At the DFT-r2SCAN level, Mn$_3$PaO$_6$ in P1, triclinic (remark: the magnetic order is undecided) shows a magnetic moment per atom of 0.60 μB/atom.
According to r2SCAN+D4, ZnC$_5$PO$_3$NH$_6$Cl$_2$ in P2$_1$/c, monoclinic has a volume of 13.0 Å³ per atom. Experiment gives it a volume of 12.99 Å³/atom (110 K, diffraction).
According to DFT-r2SCAN, FeCo$_8$ in I4/mmm, tetragonal has a crystallographic density D$_x$ of 8.88 g cm⁻³, an energy above the convex hull of competing phases of 44 meV per atom, an E$_{coh}$ per atom of 4.73 eV atom⁻¹ and a density of states at the Fermi level of 0.72 per eV per atom.
At the derived from r2SCAN and from the RPA on formation and cohesion (on r2SCAN's orbitals) level, Cu$_3$Si in P6$_3$/mmc, hexagonal shows a RPA heat of formation per unit volume of 0.29 kJ/cm³.
At the r2SCAN+rVV10 level, the (001) surface of BaSiSe3 in C2/m shows an E$_{surf}$ of 0.27 J m⁻².
At the G₀W₀@HSE06 level, double perovskite strontium copper tellurate shows a smallest same-spin direct gap from G0W0 on top of HSE06 of 4.70 eV, a splitting between majority- and minority-spin conduction band edges in HSE06-based G0W0 of 0.00 eV, a HSE06+G0W0 band gap of 4.64 eV and a VBM spin splitting (G0W0, HSE06 starting point) of 0.00 eV.
At the DFT-r2SCAN level, LiRhAl$_2$ in Fm-3m, cubic shows a ΔH$_f$ of -0.74 eV atom⁻¹.
At the DFT-r2SCAN level, the (001) facet of ScTiAs in P4/nmm, tetragonal shows an E$_{surf}$ of 1.17 J m⁻².
According to DFT-r2SCAN, La$_2$O$_3$ in R-3, rhombohedral has a ΔH$_f$ of -3.65 eV atom⁻¹. Experiment gives La2O3 (hexagonal, P-3m1) a formation enthalpy of -428.7 kcal/mol, or -3.718 eV/atom (298.15 K).
At the DFT-HSE06 level, YAlSe$_3$ in Pm, monoclinic shows a calculated VBM–CBM gap of 2.43 eV.
At the r2SCAN+U level, Na$_2$Ni$_3$(PO$_4$)$_2$(OH)$_2$ in C2/m, monoclinic shows a volume of 10.2 Å³ per atom.
According to DFT-PBEsol, B2 TbZn has a crystallographic density D$_x$ of 8.57 g cm⁻³, an energy above the convex hull of competing phases of -18 meV per atom and a density of states at the Fermi level of 1.29 per eV per atom.
According to DFT-PBEsol, LaScGe in I4/mmm, tetragonal has a ΔH$_f$ of -0.74 eV atom⁻¹.
At the derived from r2SCAN and from the RPA on formation and cohesion (on r2SCAN's orbitals) level, CaY6S8 in Fm-3m shows a random-phase approximation energy of formation relative to the DFT value of 0.038 eV atom⁻¹.
According to DFT-r2SCAN, α-PbO2-type MgH$_2$ has a shear modulus of 36 GPa and a Young's modulus of elasticity of 88 GPa.
According to DFT-r2SCAN, YIn(PO$_4$)$_2$ in I-4m2, tetragonal has a shear modulus of 65 GPa and a Young's modulus of elasticity of 171 GPa.